PBE gives Sb3In2 [P-3m1] a formation energy of 0.1 eV per atom.

PBE predicts that NiCuAl2 [#123] has a formation energy of -0.4 eV per atom.

RPBE predicts that corundum-type Ti2O3 [R-3c] (remark: doubtful: it includes the strain energy of another functional's geometry) has a formation energy of -2.7 eV per atom. When Ti2O3 (R-3c) is measured, the formation enthalpy is -1521 kJ/mol (298 K, Kubaschewski thermochemical tables).

rev-vdW-DF2 gives Mo4S3Se2Te3 [Pm] a formation energy of -0.6 eV per atom.

r2SCAN gives ordered Ta0.5Nb0.5Se4 [#89] a formation energy of -0.6 eV per atom.

LDA predicts that Mg3Cd3TeS5 [#157] (remark: doubtful: it includes the strain energy of another functional's geometry) has a formation energy of -1.0 eV per atom.

PW91 gives PdNiGeSi [#31] (remark: doubtful: it includes the strain energy of another functional's geometry) a formation energy of -0.4 eV per atom.

vdW-DF-cx gives cubic La2O3 [#206] a formation energy of -3.6 eV per atom. Experimentally, La2O3 (P-3m1) has a formation enthalpy of -428.5 kcal/mol, or -3.716 eV/atom (298 K).

PBEsol predicts that LaYAl2O6 [#155] has a formation energy of -3.4 eV per atom.

PBE gives Ti3TaAl8 [#8] (remark: doubtful: it includes the strain energy of another functional's geometry) a formation energy of -0.4 eV per atom.

PET-OMat-S (machine-learned potential) gives a sheet of Hf2TaS2Se4 [Cm] (1 layer) (remark: doubtful: it includes the strain energy of another functional's geometry) a formation energy of -1.2 eV per atom.

PBE predicts that a nanosheet of PdTa2S6 has a formation energy of -0.9 eV per atom.

PET-OMat-S (machine-learned potential) predicts that NiPt3Si4 [#6] has a formation energy of -0.6 eV per atom.

optB88-vdW gives GeBiSbTe4 [#160] a formation energy of -0.2 eV per atom.

r2SCAN+D3(BJ)-ATM predicts that Ag8SO3 [#216] has a formation energy of -0.1 eV per atom.

PBE+D3(BJ) predicts that ordered InSe0.75S0.25 [#8] has a formation energy of -0.5 eV per atom.